Simulation summary

KMgPO4·6H2O (space group Pmn21)
functional: hybrid DFT (HSE06)
computed E_g (direct): 6.65 eV

CuC4H4O4·H2O (space group Pmn21)
functional: hybrid DFT (HSE06)
computed E_g (direct): 4.39 eV

Ba5Bi2O2 (space group P4/mmm)
functional: hybrid DFT (HSE06)
computed E_g (direct): 0.71 eV

Cu2NiSiO5 (space group C2/c)
functional: r²SCAN+U
computed E_g (direct): 0.77 eV

Cu2BeGeTe4 (space group I-42m)
functional: HSE06+D3
computed E_g (direct): 0.47 eV
computed energy gap including spin-orbit interaction: 0.00 eV
density: 6.11 g/cm^3
E_compound − E_competing phases: 28 meV per atom

Al2Si2O7 (space group C2/c)
functional: hybrid DFT (HSE06)
computed E_g (direct): 7.20 eV

Ba2CuO2Cl (space group R-3m)
functional: hybrid DFT (HSE06)
computed E_g (direct): 3.88 eV

Ba2CaWO6 (space group I4/m)
functional: hybrid DFT (HSE06)
computed E_g (direct): 4.37 eV
computed energy gap including spin-orbit interaction: 4.33 eV
measured: optical gap = 3.6 eV (at room temperature, from the onset of optical absorption)

Sr3B2S6 (space group C2/c)
functional: hybrid DFT (HSE06)
computed E_g (direct): 3.35 eV

white P (space group P-1)
functional: hybrid DFT (HSE06)
computed E_g (direct): 3.80 eV
measured: band gap = 1.9 eV (fibrous red phosphorus)

osarsite (OsAsS) (space group P21/c)
functional: hybrid DFT (HSE06)
computed E_g (direct): 2.16 eV

Cd2ZnO3 (space group Imm2)
functional: hybrid DFT (HSE06)
computed E_g (direct): 1.26 eV

NaInSe2 (space group R-3m)
functional: hybrid DFT (HSE06)
computed E_g (direct): 2.11 eV

Mg3BiSb (space group P3m1)
functional: hybrid DFT (HSE06)
computed E_g (direct): 0.99 eV
computed energy gap including spin-orbit interaction: 0.00 eV

CaGeTe2 (space group R-3m)
functional: hybrid DFT (HSE06)
computed E_g (direct): 2.08 eV

RaMg2Sb2 (space group P-3m1)
functional: hybrid DFT (HSE06)
computed E_g (direct): 1.92 eV

Li2ZrTeO6 (space group R3)
functional: hybrid DFT (HSE06)
computed E_g (direct): 5.34 eV
density: 5.12 g/cm^3
E_compound − E_competing phases: 1 meV per atom

AgCuHgSnTe4 (space group I-4)
functional: hybrid DFT (HSE06)
computed E_g (direct): 0.29 eV

Ti3GeO8 (space group C222)
functional: hybrid DFT (HSE06)
computed E_g (direct): 3.97 eV

MgAu2SnS4 (space group P-42m)
functional: hybrid DFT (HSE06)
computed E_g (direct): 0.63 eV
computed energy gap including spin-orbit interaction: 0.51 eV

Tl3BS3 (space group P21/m)
functional: hybrid DFT (HSE06)
computed E_g (direct): 1.83 eV
computed energy gap including spin-orbit interaction: 1.37 eV

C2H6TeSBr4 (space group P-1)
functional: hybrid DFT (HSE06)
computed E_g (direct): 2.68 eV

MgMn2S4 (space group I41/amd)
functional: hybrid DFT (HSE06)
computed E_g (direct): 1.04 eV

TlLa3O6 (space group Ia-3)
functional: hybrid DFT (HSE06)
computed E_g (direct): 2.52 eV
computed energy gap including spin-orbit interaction: 2.33 eV

RuSi2 (space group Cmce)
functional: hybrid DFT (HSE06)
computed E_g (direct): 1.14 eV
computed energy gap including spin-orbit interaction: 1.13 eV

Na2MnSnS4 (space group I-4)
functional: hybrid DFT (HSE06)
computed E_g (direct): 3.09 eV
computed energy gap including spin-orbit interaction: 3.09 eV
density: 2.78 g/cm^3
E_compound − E_competing phases: 1 meV per atom
measured: NaSn0.5Mn0.5S2 (alloy, trigonal, R-3m): band gap = 0.7 eV

AcNbO4 (space group I41/a)
functional: hybrid DFT (HSE06)
computed E_g (direct): 6.07 eV

Li4ZnN2 (space group R-3m)
functional: hybrid DFT (HSE06)
computed E_g (direct): 3.12 eV

BaP2 (space group P21/c)
functional: hybrid DFT (HSE06)
computed E_g (direct): 1.15 eV
computed energy gap including spin-orbit interaction: 1.15 eV

Ba2PCl (space group R-3m)
functional: hybrid DFT (HSE06)
computed E_g (direct): 1.90 eV

perovskite DyCrO3
functional: r²SCAN+U
remark: 4f levels left out
computed E_g (direct): 3.05 eV
measured: band gap = 3.28 eV (powder, UV-Vis diffuse reflectance)

AsS2 (space group P21)
functional: hybrid DFT (HSE06)
computed E_g (direct): 2.06 eV